Simulation summary

At the GGA-PBEsol level, In₂GaBBi₂Sb₂ (Pmm2) (remark: without LO-TO splitting) shows a highest Γ-point phonon frequency of 485 cm⁻¹. According to r²SCAN, In3GaAs3P (R3m) has a heat of formation of -0.4 eV/atom. According to mBEEF, MoPtSe4 (P-6m2) (remark: doubtful: it includes the strain energy of another functional's geometry) has a heat of formation of -0.2 eV/atom. According to GGA-PBEsol, Ru4Zn2SnGe (P4/mmm) (on the lattice of Ru4Zn2GaGe) has a D(E) averaged from about 0.2 eV below to about 0.2 eV above E_F of 0.941 states/eV per atom. According to PET-MAD-S 1.6 (machine-learned potential), AuAt (F4̄3m) has a bulk elastic modulus of 37 GPa. According to r²SCAN, Co5As (Cmmm) (remark: doubtful: it relaxed to a cell whose proportions differ from the given one's by over 8%) has a D(E) averaged from about 0.2 eV below to about 0.2 eV above E_F of 0.778 states/eV per atom, a spin polarisation near the Fermi level of -56.43 %, an isotropic shear modulus μ (Hill approximation) of 54.92 GPa, a polycrystalline Young's modulus (Hill) of 144.3 GPa, a largest on-site spin moment of 2.011 Bohr magnetons and a polycrystalline Poisson's ratio ν (Hill average) of 0.314. According to HSE12s, In4P3As (R-3m) (remark: without LO-TO splitting) has a highest Γ-point phonon frequency of 261 cm⁻¹. According to EAM (force field), Cu₂AgAu (P2/m) has a bulk elastic modulus of 135 GPa. At the LDA level, In₂ZrBr₆ (P3̄m1) shows a lowest ω_opt(Γ) (< 0 if imaginary) of -37.27 cm⁻¹. According to r²SCAN, Ti₃PbB (Pm3̄m) (fixed Ti₃GaB cell) has an average nearest-neighbor distance of 2.292 Å and a Pb-site bond length averaged over the 12 nearest neighbours of 2.993 Å. At the WC level, LiFeF4 (Cmmm) shows a net magnetic moment μ of 0.0 μ_B/atom. At the WC level, RbAg2RhF6 (R-3) (+1.6% biaxial strain in the (11-20) plane) shows a strain energy of 1.170 meV/atom and a mean in-plane stress (negative in compression) of 0.671 GPa. According to GGA-PBEsol, Ti₃Si₄C₇ (R3m) (-2% (101̄0) biaxial strain) (remark: without LO-TO splitting) has a highest Γ-point phonon frequency of 879 cm⁻¹. At the PET-OMAD-S (machine-learned potential) level, WPd₃ (I4/mmm) (+2% uniaxial deformation along [110], cell otherwise fixed) (remark: without LO-TO splitting) shows a highest Γ-point phonon frequency of 215 cm⁻¹. In experiments on ZrO2 (monoclinic, P21/c), the highest zone-centre phonon is 757 cm⁻¹ (highest Raman-active mode, Raman spectroscopy). According to r²SCAN, c-ZrO₂ (remark: without LO-TO splitting) has a highest Γ-point phonon frequency of 574 cm⁻¹. Experiment gives unstrained CuInSe2 (I-42d) a volume of 24.30 Å³/atom (293 K, diffraction). According to PET-OMat-S (machine-learned potential), chalcopyrite CuInSe₂ (I4̄2d) (+0.8% (110) biaxial strain) has a volume per atom of 26 Å^3/atom. Experimentally, AgAlS2 (I-42d) has a band gap of 3.13 eV (single crystal, room-temperature gap). According to r²SCAN, AgAlS2 (P63/mmc) has a theoretical lowest direct bandgap of 2.257 eV. According to PET-MAD-S 1.6 (machine-learned potential), ordered Hf₀.₂₅Zr₀.₂₅Ti₀.₅NiGe (Pm) (shear strain of +3.38% between the [010] and [001] directions) (remark: without LO-TO splitting) has a highest Γ-point phonon frequency of 294 cm⁻¹. At the HSE06 level, LaBN2 (R-3m) (-1.5% biaxial strain in the (10-10) plane) shows a theoretical lowest direct bandgap of 4.267 eV. According to SevenNet-l3i5 (machine-learned potential), MgPb₂Se₃ (P3̄m1) has a volume per atom of 27 Å^3/atom. According to SCAN, CrGe₂ (Fmmm) has a D(E) averaged from about 0.4 eV below to about 0.4 eV above E_F of 0.219 states/eV per atom. According to HISS+SOC, Ca2AlGaTa2O10 (C2) has a theoretical VBM–CBM gap of 6.2 eV. At the rVV10 level, P₂Se (P2₁/m) (+1.5% (001) biaxial strain) shows a lowest ω_opt(Γ) (< 0 if imaginary) of 58.29 cm⁻¹. At the GGA-PBEsol level, La₂AlSi (Pmc2₁) shows a heat of formation of -0.6 eV/atom.